DFT results

1. titanium molybdenum silicide TiMoSi4 [#38], biaxially strained by +1% in the (001) plane: LDA electronic DOS in a window of about ±0.2 eV centered on the Fermi energy 0.645 states/eV per atom
2. hafnium zirconium tantalum oxide Hf2ZrTaO8 [#38]: r2SCAN (remark: doubtful) electronic DOS in a window of about ±0.4 eV centered on the Fermi energy 0.321 states/eV per atom
3. manganese palladium copper germanide MnPdCuGe [#141]: PBE magnetic moment 0.71 μ_B/atom
4. Hf-Al compound HfAl2 [#227]: PBEsol (remark: without LO-TO splitting) maximum zone-center phonon frequency (no LO-TO splitting) 501 cm⁻¹
5. indium gallium oxide InGaO2 [#65]: PBE formation energy per atom -1.30 eV per atom
6. magnesium zinc selenide MgZnSe2 [#8]: SevenNet-0 (machine-learned potential) VRH shear modulus G 19.50 GPa, Hill-averaged Young's modulus 51.84 GPa
7. Co-Pd compound Co3Pd [#44], spin-unpolarized: PBEsol electronic DOS in a window of about ±0.4 eV centered on the Fermi energy 2.551 states/eV per atom, energy relative to the ferromagnetically initialized state 316.1 meV per Co atom
8. Ge2PbC3, 2D sheet, isotropic in-plane strain of +1.2%: RPBE electronic DOS in a window of about ±0.2 eV centered on the Fermi energy 0.161 states/eV per atom
9. zircon-type ScPO4 [#141]: PET-OMAD-S (machine-learned potential) lowest optical-branch frequency at the BZ center (negative for an imaginary mode) 118.8 cm⁻¹
10. SrCoAsO2 [#123]: PBEsol (remark: doubtful) a 4.048 Å, unit cell dimension c 4.445 Å, mean bond length between the As site and its 2 nearest neighbours 2.222 Å
11. CSi5 [P3m1]: GFN1-xTB (tight binding) VRH shear modulus G 44.22 GPa, Hill-averaged Young's modulus 114.3 GPa, elastic stiffness constant C11 137.3 GPa, elastic stiffness constant C12 69.81 GPa, elastic stiffness constant C13 51.62 GPa, elastic stiffness constant C33 215.4 GPa
12. La-Co-Cu compound La2Co3Cu3 [#47], biaxially strained by -2.4% in the (001) plane: PET-OMat-S (machine-learned potential) average volume per atom 15.6 Å³/atom
13. La-Mn-Zn compound LaMnZn2 [#123]: PET-OMat-S (machine-learned potential) VRH shear modulus G 26.54 GPa, Hill-averaged Young's modulus 68.83 GPa, elastic stiffness constant C11 64.44 GPa, elastic stiffness constant C12 48.98 GPa, elastic stiffness constant C13 46.45 GPa, elastic stiffness constant C33 105.2 GPa
14. WTiS2Te2 [#187]: LDA (remark: doubtful: it includes the strain energy of another functional's geometry) formation energy per atom -0.72 eV per atom
15. ZnGeCl6, 2D sheet: HSE06@PBE EA 4.66 eV
16. MgZnO2 [Pmn21], +0.8% biaxial strain in the (001) plane: HSE06@PBE calculated direct band gap 3.524 eV; vs measured: MgZnO2 (alloy, P63mc): band gap 4.5 eV (film)
17. 4H-SiC, +4.5% (0001) biaxial strain, out-of-plane dimension fixed: GW (G0W0 from PBEsol) calculated direct band gap 3.975 eV; vs measured: unstrained SiC (3C, F-43m): smallest direct gap 5.8 eV (X5v-X1c critical point transition, assigned with band calculation, reflectivity)
18. CsKGe2Cl6 [#123]: PBEsol formation energy per atom -1.36 eV per atom
19. yttrium aluminum oxide YAlO3 [#167]: HSE06@PBE calculated direct band gap 7.075 eV
20. α′-NaV2O5: PBE magnetic moment 0.12 μ_B/atom
21. MgCdS2 [P3m1]: PBE0@PBE calculated energy gap 3.69 eV
22. Al4P3As [#38], +2.4% [010] uniaxial strain: PBEsol average volume per atom 21.3 Å³/atom
23. tin strontium titanium oxide SnSrTi2O6 [#225]: SevenNet-0 (machine-learned potential) average volume per atom 12.3 Å³/atom
24. Ga3AlSb2As2 [#25]: PBEsol average volume per atom 25.8 Å³/atom
25. Co-Al compound CoAl [#166]: PBEsol magnetic moment 0.31 μ_B/atom
26. Ga2AlBi3 [P63mc]: r2SCAN (remark: doubtful: it includes the strain energy of another functional's geometry) formation energy per atom 0.03 eV per atom
27. sodium antimonide NaSb [#216]: PBE electronic DOS in a window of about ±0.2 eV centered on the Fermi energy 2.005 states/eV per atom, average Fermi velocity 2.961 10⁵ m/s, energy relative to the P21/c phase 934.3 meV/atom
28. In5P4Sb [#119], +2% [100] uniaxial strain: revPBE+D3(BJ) calculated energy gap 0.18 eV
29. tantalum tungsten carbide TaWC2 [#123]: PBE electronic DOS in a window of about ±0.4 eV centered on the Fermi energy 0.432 states/eV per atom, ΔE vs. R-3m order 14.17 meV/atom
30. GeSi2N4 [#6], biaxially strained by +1.2% in the (100) plane: PBE reciprocal of the direction-averaged inverse hole effective mass 1.155 mₑ, average in-plane stress (σxx + σyy)/2 (tensile > 0) 4.811 GPa
31. strontium iridium oxide Sr3Ir2O7 [#68], +1% [100] uniaxial strain: PBEsol average volume per atom 13.0 Å³/atom
32. indium gallium aluminum nitride InGa3Al2N6 [#115]: PBE+D3 (remark: doubtful) reciprocal of the direction-averaged inverse hole effective mass 0.507 mₑ